DFT results

According to LAK, a P-on-S substitution (PS) in GeSnSTe [R3m] (1/7 substitution) has a calculated largest Eg near the Fermi energy of 0.560 eV and a calculated highest occupied to lowest unoccupied eigenvalue gap of 0.000 eV. At the r2SCAN+D3(BJ) level, a Cu-on-Au substitution (CuAu) (5-fold site) in ThAu2Al2 [Cmme] (1/12 substitution) shows a D(E) averaged from about 0.4 eV below to about 0.4 eV above EF of 0.371 states/eV per atom. According to PBE+D3(BJ), BiInTe3 [C2/m] has a mass density of 7.320 g cm⁻³, a mean nearest-neighbour (NN) spacing of 3.006 Å, a unit-cell edge length a of 19.93 Å, a unit-cell edge length b of 4.338 Å, a lattice parameter c of 7.473 Å and an interaxial angle β in the conventional cell of 97.18 °. According to r²SCAN, the (10-11) Li2ZrN2 surface [P-3m1] (t_film = 7.5 Å) (remark: doubtful: it includes the strain energy of another functional's geometry) has a surface energy γ of 2.2 J/m2. At the LDA level, a neutral S vacancy (VS) (next to 2 Mo and 1 Re) in a sheet of MoReS4 (36-atom host supercell) shows a D(E) averaged from about 0.4 eV below to about 0.4 eV above EF of 0.331 states/eV per atom. According to PET-OMat-S (machine-learned potential), Sn2CGe [R3m] has an elastic stiffness coefficient c44 of 30.69 GPa. According to HSE06, ordered In0.25Ga0.75Sb [P-43m] (remark: doubtful: it includes the strain energy of another functional's geometry) has a ΔH_mix relative to InSb (F-43m) and GaSb (F-43m) of 14.44 meV/atom. According to GGA-PBEsol, a neutral C vacancy (VC) (site 2 of 2) in Zr5Al2C3 [R-3m] (30-atom host supercell) has an average outward displacement of the defect's nearest neighbors of 0.064 Å and a maximum host-atom displacement Δr_max of 0.068 Å. According to GGA-PBE, ordered Ca0.25Sr0.75 [Pm-3m] has an enthalpy of formation of 0.0 eV/atom. According to GGA-PBE, the (100) surface of LaRuSi3 [I4mm] (8.5 Å film) has a mean nearest-neighbour (NN) spacing of 2.526 Å, a film thickness t from the outermost nuclear positions of 6.369 Å and a shortest interatomic distance d_min of 2.332 Å. At the GGA-PBEsol level, Sr2RuSnO6 [I4/m] shows a D(E) averaged from about 0.4 eV below to about 0.4 eV above EF of 0.361 states/eV per atom, a spin polarization near EF of -81.87 % and a largest atomic spin magnetic moment of 1.050 μB. At the revTPSS level, a P-on-S substitution (PS) in AsSbSTe2 [R3m] (1/7 substitution) shows a calculated highest occupied to lowest unoccupied eigenvalue gap of 0.000 eV. According to GGA-PBE, a 2D sheet of In3Ga3SeS2Te3 (remark: doubtful: it includes the strain energy of another functional's geometry) has an enthalpy of formation of -0.3 eV/atom. According to LDA, HgZnSeTe [P3m1] has an elastic stiffness coefficient c44 of 12.50 GPa, a Voigt-Reuss-Hill Poisson ratio ν_VRH of 0.384, a polycrystalline P-wave velocity of 3.205 km s⁻¹, an aggregate shear-wave velocity VS of 1.393 km s⁻¹ and a Debye temperature (elastic) of 154.4 K. According to RPBE+D3+SOC, Sn2Te2SSe [Cm] (remark: doubtful: it includes the strain energy of another functional's geometry) has a ΔH_mix relative to Sn2S3Se (Cm) and Sn2Te3Se (Cm) of 46.06 meV/atom. At the MACE-MPA-0 (machine-learned potential) level, a neutral O vacancy (VO) (next to 1 Hf) in Pb2HfTiO6 [P4mm] (vs. pure elements, 30 atoms/cell) shows a defect formation energy of 5.3 eV. According to GGA-PBE, Hf2TiNb3N6 [P3m1] has a bulk modulus of 284 GPa. According to GGA-PBE, KYS2 [R-3m] has a unit-cell edge length a of 4.051 Å and a lattice parameter c of 22.09 Å. In experiments on it, a = 4.022 Å (X-ray diffraction). According to PBE+D3, neutral interstitial Si (Si_i) in ZnSiN2 [P3m1] (36-atom host supercell) has a calculated largest Eg near the Fermi energy of 0.947 eV and a calculated highest occupied to lowest unoccupied eigenvalue gap of 0.947 eV. At the GGA-PBE level, C substituting for N in w-BN [P63mc] (1 in 18) shows a unit-cell edge length a of 2.560 Å, a lattice parameter c of 4.242 Å, an average distance from the dopant site to its 4 nearest neighbors of 1.587 Å and an atomic volume change ΔΩ/Ω0 of 0.809 %. According to LDA, neutral interstitial Al (Al_i) in Al5BP6 [Cm] (36-atom host supercell) (remark: doubtful) has a total magnetization of the cell of 0.213 μB and a largest atomic spin magnetic moment of 0.017 μB. At the GGA-PBEsol level, a neutral Al vacancy (VAl) in Ga2AlN3 [I-4m2] (vs. pure elements, 30 atoms/cell) shows a defect formation energy of 9.3 eV. At the r²SCAN level, Mg2Zn3O5 [Imm2] shows a unit-cell edge length a of 3.229 Å, a unit-cell edge length b of 16.09 Å and a lattice parameter c of 4.558 Å. According to GGA-PBE, the (1 0 0) ordered W0.5Mo0.5Si2 surface [Cmmm] (t_film = 9.1 Å) has a D(E) averaged from about 0.2 eV below to about 0.2 eV above EF of 0.487 states/eV per atom.